Computed values

Formula  Space group  Case  experiment  Functional  Remark  Result
C4S6  P21/c  -  a = 5.805 Å (293 K, X-ray diffraction, on the paper's own axes)  rVV10  -  lattice parameter a 5.749 Å; unit-cell parameter b 6.695 Å; unit-cell edge length c 10.43 Å; ρ 2.091 g/cc; mean nearest-neighbour distance 1.637 Å; lattice angle β of the conventional cell 108.0 °
Sc2TaFe intermetallic  Imm2  -  -  PBEsol  -  lowest optical phonon frequency at Γ (imaginary shown as negative) 113.3 cm⁻¹
ScAg2O4  I41/a  +2% biaxial strain in the (001) plane  -  PET-OMat-S (machine-learned potential)  -  strain energy 6.619 meV/atom; average in-plane normal stress (+ tensile, − compressive) 4.388 GPa
chalcopyrite MgSiN2  I-42d  +2.4% biaxial strain in the (001) plane, other dimensions held  MgSiN2 (Pna21): smallest direct gap = 6.35 eV (film, optical transmittance)  HSE06@PBE  -  theoretical minimum direct band gap 4.945 eV
ordered Mg0.8Zn0.2S  R3m  -  -  mTASK  -  harmonic average of the effective mass of holes over crystal directions 0.724 mₑ
C18H8N4Te2  C2/m  external pressure of 1 GPa  -  rVV10  -  average DOS within approximately ±0.4 eV of the Fermi level 0.151 states/eV per atom
C2H3N  P21/c  external pressure of 3 GPa  -  LDA  -  theoretical energy gap 5.4 eV
Ge2Sb2Se5  P-3m1  ε_[1-100] = -0.5%, uniaxial  -  optB88-vdW  -  theoretical energy gap 0.0 eV
Bi3La6PSe2  C2/m  -  -  BEEF-vdW  -  mean atomic volume 33 Å³/atom
Fe2Pd8Ga intermetallic  C2/m  -  -  BEEF-vdW  -  theoretical energy gap 0.0 eV
thallium manganese fluoride Tl2MnF6  P-3m1  -  -  PBEsol  -  compression modulus 28 GPa
Na9PTe3  Pm-3m  -  -  PET-OMat-S (machine-learned potential)  without LO-TO splitting  highest-frequency Γ mode without LO–TO splitting 249 cm⁻¹
Ga3Al3S6TeSe2  Cm  (001)-plane biaxial strain: +2%  -  PBEsol  -  harmonic average of the effective mass of holes over crystal directions 0.791 mₑ; strain energy 3.873 meV/atom; average in-plane normal stress (+ tensile, − compressive) 1.419 GPa
W2CoAl3 intermetallic  R-3m  (0001)-plane biaxial strain: -1.5%  -  PBEsol  -  average DOS within approximately ±0.2 eV of the Fermi level 0.303 states/eV per atom; strain energy 8.719 meV/atom; average in-plane normal stress (+ tensile, − compressive) -6.928 GPa
GaCo2Ir2Cr2Si  P-4m2  -  -  LDA  -  mean atomic volume 12 Å³/atom
GeS  Fm-3m  same cell size and shape as GeSe  unstrained GeS (Pnma): band gap = 1.59 eV (single crystal, room-temperature absorption)  r2SCAN  -  theoretical energy gap 0.4 eV
ordered Hg0.25Zn0.75Se  P-4m2  -  -  BLYP  -  harmonic average of the effective mass of holes over crystal directions 0.120 mₑ; G_H 19.08 GPa; polycrystalline Young's modulus (Hill) 51.30 GPa; elastic constant C11 83.72 GPa; elastic constant C12 28.58 GPa
SnZrSe2Te2  P-3m1  (0001)-plane biaxial strain: +1.5%  -  HSE06+D3(BJ)  -  theoretical energy gap 0.0 eV
alpha-MnSO4  -  (001)-plane biaxial strain: -1.2%  MnSO4 (Cmcm): a = 5.267, b = 8.046, c = 6.848 Å (diffraction, on the paper's own axes); unstrained MnSO4 (α, Cmcm): density = 3.47 g/cm³ (X-ray density, from lattice constants)  r2SCAN  -  lattice parameter a 5.222 Å; unit-cell parameter b 7.963 Å; unit-cell edge length c 6.882 Å; ρ 3.505 g/cc; mean nearest-neighbour distance 1.579 Å; shortest O–X distance (X in the first shell) 1.461 Å
Cr3PtAu4 intermetallic  P2/m  -  -  PET-OMat-S (machine-learned potential)  -  G_H 44.00 GPa; polycrystalline Young's modulus (Hill) 119.1 GPa; ν_H 0.353; aggregate compressional wave velocity V_P 3.701 km s⁻¹; S-wave velocity of the polycrystalline material 1.764 km s⁻¹; Debye temperature (elastic) 231.0 K
aluminum gallium oxide AlGaO3  C2/c  +1.6% biaxial strain parallel to (001), zero out-of-plane strain  -  PBEsol  -  harmonic average of the effective mass of holes over crystal directions 2.037 mₑ; strain energy 6.283 meV/atom; average in-plane normal stress (+ tensile, − compressive) 6.645 GPa
Ba2SrTi3O9  Amm2  -  -  LDA  -  theoretical minimum direct band gap 2.321 eV
Ru2Ir9Co intermetallic  P4/mmm  external pressure of 3 GPa  -  SCAN+rVV10  -  average DOS within approximately ±0.4 eV of the Fermi level 0.877 states/eV per atom; electron spin polarization in an energy window around E_F -1.47 %; max. atomic spin moment m_s 2.008 μ_B
potassium hafnium chloride KHf2Cl6  P-31m  -  -  HSE06  -  mean atomic volume 28 Å³/atom